Compound, Symmetry, Case, Functional, Result, observed
IrCoNiSi6, P3m1, -, PBEsol, DOS near E_F (about ±0.2 eV) 0.231 states/eV per atom, -
Ni6SiS2, I4mm, on the lattice of Ni6SiSe2, PBEsol, DOS near E_F (about ±0.2 eV) 0.620 states/eV per atom, -
La5N4Sb, "C2/m, No. 12", -, vdW-DF-cx, DOS near E_F (about ±0.2 eV) 0.186 states/eV per atom, -
Ni3Cu3Sn2, "R3m, No. 160", P = 1.5 GPa, r2SCAN, DOS near E_F (about ±0.2 eV) 0.429 states/eV per atom, -
PdCuIn, P3m1, -, RPBE, DOS near E_F (about ±0.2 eV) 0.371 states/eV per atom; mean Fermi speed 8.570 10⁵ m/s, -
Ir4Cd, "R-3m, No. 166", (0001)-plane biaxial strain: -1.5%, LAK, DOS near E_F (about ±0.2 eV) 0.845 states/eV per atom, -
TiWSi, P3m1, -, r2SCAN, DOS near E_F (about ±0.2 eV) 0.471 states/eV per atom; mean Fermi speed 2.382 10⁵ m/s, -
Pt3RhAl4, R3, -, LDA, DOS near E_F (about ±0.2 eV) 0.449 states/eV per atom, -
Hg2Ga, "P-62m, No. 189", at the lattice parameters of Ag2Ga, PBE, DOS near E_F (about ±0.2 eV) 0.327 states/eV per atom, -
Ga3N2As, P3m1, "+1% biaxial strain in the (0001) plane, other dimensions held", r2SCAN, DOS near E_F (about ±0.2 eV) 0.084 states/eV per atom; total energy per atom referenced to zero strain 2.597 meV per atom; ⟨σ_∥⟩ (tension positive) 2.824 GPa, -
PtRuNi2Si4, Pm, -, LDA, DOS near E_F (about ±0.2 eV) 0.286 states/eV per atom, -
WC-type MoN, P-6m2, -, WC, DOS near E_F (about ±0.2 eV) 0.559 states/eV per atom; mean Fermi speed 6.143 10⁵ m/s, -
Ni4HfZrSi4, "Cmmm, No. 65", [010] axis strained uniaxially by -1%, rSCAN, DOS near E_F (about ±0.2 eV) 0.476 states/eV per atom, -
In2GaAs2Sb, P-3m1, -0.8% biaxial strain in the (0001) plane, WC, DOS near E_F (about ±0.2 eV) 0.491 states/eV per atom, -
nickeline (NiAs), P63/mmc, -, PBEsol, DOS near E_F (about ±0.2 eV) 0.563 states/eV per atom; mean Fermi speed 5.437 10⁵ m/s; melting temperature T_m 1186 K, melting point = 1241 K
YAu2Tl, "Fm-3m, No. 225", P = 1 GPa, LDA, DOS near E_F (about ±0.2 eV) 0.446 states/eV per atom; mean Fermi speed 8.512 10⁵ m/s, -